Calculations on lithium manganese oxide (LiMn2O4) (C2/m) with r2SCAN+U yield a formation energy from the elements of -1.94 eV per atom. Measurements on LiMn2O4 (Fd-3m) find a formation enthalpy of -1381 kJ/mol, or -2.044 eV/atom (298 K).